Calculated properties

GaBP2(11-20) surface [P3m1, no. 156] (5.2 Å thick layer) was studied in PBEsol, where its ionization potential equals 5.33 eV.
Within HSE06, the (100) surface of CuIn2PS2 [I-4m2] (8.0 Å film) is found to have an ionization potential of 5.18 eV.
Within PBE+D3(BJ), a (11-20) film of LiInS2 (about 8 Å thick (on the ordered crystal's own axes), with Te for the outermost S) is found to have an ionization potential of 5.80 eV.
The (001) surface of anhydrite (CaSO4) [Cmcm] (10.5 Å film) was studied in LDA, where its ionization potential equals 7.38 eV.
Within PBEsol, a (10-10)-oriented film of CdSe (cadmium selenide) (around 11 Å in thickness) is found to have an ionization potential of 5.61 eV.
Within PBE, the (0001) surface of SnO2 [P3221] (12.5 Å film) is found to have an ionization potential of 7.15 eV. Experiment gives SnO2 (P42/mnm) an ionisation energy of 8.6 eV.
A sheet of 3R-MoS2 [R3m] (1 layer) was studied in LDA, where its ionization potential equals 6.17 eV. Measurements on MoS2 (2H monolayer, P63/mmc) find an ionisation energy of 6.02 eV (monolayer, UPS).
The (110) surface of RbBr [Pm-3m] (5.6 Å film) was studied in RPBE, where its ionization potential equals 5.17 eV.
The (001) surface of YNbO4 [P2/c] (10.5 Å film) was studied in HSE06@PBE, where its ionization potential equals 8.40 eV.
The (010) surface of SnGeSiN4 [P21/m] (4.7 Å film) was studied in LDA, where its ionization potential equals 6.03 eV.
The (110) surface of SnWO4 [I41md] (9.5 Å film) was studied in optB86b-vdW (remark: doubtful: the cells may differ in a second way, such as a distortion that only some of them made, so their differences needn't come from the stated change), where its ionization potential equals 6.29 eV.
rocksalt aluminum nitride(110) surface (11.5 Å thick layer) was studied in PBE+D4, where its ionization potential equals 4.53 eV. Experiment gives AlN (P63mc) an ionisation energy of 9.5 eV (air-exposed epitaxial film, unchanged after sputter and anneal, synchrotron ARUPS).
The (11-20) surface of GeSi2C2Sn [P3m1] (3.5 Å film) was studied in LDA, where its ionization potential equals 4.91 eV.
Within PBEsol, Ga2AlSb3(100) surface [Imm2, no. 44] (8.7 Å thick layer) is found to have an ionization potential of 4.67 eV.
A two-dimensional structure of GeSb2Se2Te2 was studied in rVV10 (remark: doubtful), where its ionization potential equals 5.92 eV.
α-PbO2-type germania(100) surface (8.6 Å thick layer) was studied in PBE, where its ionization potential equals 8.37 eV.